DFT results

We ran r²SCAN on Hf2SbO2 [I4/mmm] and found that its volume is 15.4 Å3/atom.

We ran r²SCAN on β-molybdenum diboride and found that its volume is 9.1 Å3/atom. Experimentally, MoB2 (P6/mmm) has a volume of 8.14 Å³/atom (diffraction).

When ordered ZnSe0.25S0.75 [Pmm2, orthorhombic] is calculated with r2SCAN+rVV10, the volume is 20.1 Å3/atom.

We ran r²SCAN on Ti5ZnGa3 [P63/mcm] and found that its volume is 15.8 Å3/atom.